Simulation summary

Task: estimate the PBEsol+D3(BJ) result for CClF3 (Cmc21) (at 3 GPa).
Answer: calculated minimum direct band gap 6.556 eV

Task: estimate the HSE06@PBE result for monoclinic ordered Ga₀.₅Al₀.₅N (Cm) ((100) biaxial strain, ε = +1.5%).
Answer: calculated minimum direct band gap 3.992 eV

When AgNbO3 (Pbcm) is measured, the band gap is 2.8 eV (polycrystal, UV-vis absorption).
Q: What does r2SCANh give for rhombohedral silver niobate (R-3)?
A: The calculated minimum direct band gap is 3.597 eV.

Q: What does hybrid DFT (HSE06) give for K2NiF4-type Ca2GeO4 (I4/mmm)?
A: The calculated minimum direct band gap is 5.633 eV.